Computed values

Q: What does DFT-PBE give for InAlO3 in R32 (remark: doubtful)?
A: The directionally averaged hole effective mass (harmonic mean) is 1.843 m_0.

Task: estimate the WC result for strontium disulfide in I4/mmm.
Answer: directionally averaged hole effective mass (harmonic mean) 0.782 m_0

Task: estimate the DFT-PBEsol result for a two-dimensional (2D) nanosheet of GaSBr (biaxial in-plane strain ε = -0.5%).
Answer: directionally averaged hole effective mass (harmonic mean) 0.428 m_0, strain energy per atom 0.516 meV atom⁻¹ and mean in-plane 2D stress (positive = tensile) -0.440 N/m

Q: What does DFT-PBEsol give for HfZrGe2O8 in I-4 ((100)-plane biaxial strain: +2.25%, cell clamped out of plane) (remark: doubtful)?
A: The directionally averaged hole effective mass (harmonic mean) is 1.322 m_0.

Task: estimate the DFT-PBEsol result for cubic perovskite lead metastannate in Pm-3m (remark: doubtful).
Answer: directionally averaged hole effective mass (harmonic mean) 1.409 m_0

Q: What does PBE+D3(BJ) give for 3R-tungsten(IV) sulfide?
A: The directionally averaged hole effective mass (harmonic mean) is 0.623 m_0.
In the lab, WS2 (single-layer 2H, P63/mmc) shows a hole mass of 0.45 m_e (monolayer, doped, 85 K, ARPES).

Q: What does DFT-PBEsol give for LaLuTa2O8 in C2 (-2.4% equibiaxial strain in (100)) (remark: doubtful)?
A: The directionally averaged hole effective mass (harmonic mean) is 2.184 m_0.

Q: What does DFT-r2SCAN give for anatase (titanium(IV) oxide) (under 9 GPa pressure)?
A: The directionally averaged hole effective mass (harmonic mean) is 1.412 m_0.
Measurements on TiO2 (anatase, I41/amd) at ambient pressure find a hole mass of 0.8 m_e.

Q: What does DFT-PBEsol give for ordered Hf0.5Ti0.5O2 in Pmmm (uniaxially strained by -3.6% along [100])?
A: The directionally averaged hole effective mass (harmonic mean) is 3.112 m_0, the strain energy per atom is 18.99 meV atom⁻¹ and the uniaxial stress σ (positive in tension) is -14.83 GPa.

Task: estimate the DFT-PBEsol result for HfZrSn2O8 in Cmm2.
Answer: directionally averaged hole effective mass (harmonic mean) 1.772 m_0

Task: estimate the SCAN result for Ti4PdPt3Sn4 in P-43m (+4.5% shear, axes [110] and [001]).
Answer: directionally averaged hole effective mass (harmonic mean) 0.735 m_0

Q: What does DFT-PBEsol give for Mg3Zn3Al4N8 in C2 (uniaxially strained by +3% along [010]) (remark: doubtful)?
A: The directionally averaged hole effective mass (harmonic mean) is 1.197 m_0.

Q: What does DFT-PBE give for ordered CdSe0.2Te0.8 in R3m?
A: The directionally averaged hole effective mass (harmonic mean) is 0.117 m_0, the Hill-averaged shear modulus GH is 13.39 GPa, the isotropic Young's modulus in the Voigt–Reuss–Hill (VRH) scheme is 35.84 GPa, the C11 is 58.23 GPa and the C12 is 27.88 GPa.

Q: What does DFT (LDA) give for MgZnGe2O4 in Pm?
A: The directionally averaged hole effective mass (harmonic mean) is 1.570 m_0.

Q: What does PBE+rVV10L give for Zr3HfO8 in P4/mmm (at 1.5 GPa) (remark: doubtful)?
A: The directionally averaged hole effective mass (harmonic mean) is 0.714 m_0.

Task: estimate the PW91 result for cubic PbTiO3 in Pm-3m.
Answer: directionally averaged hole effective mass (harmonic mean) 0.430 m_0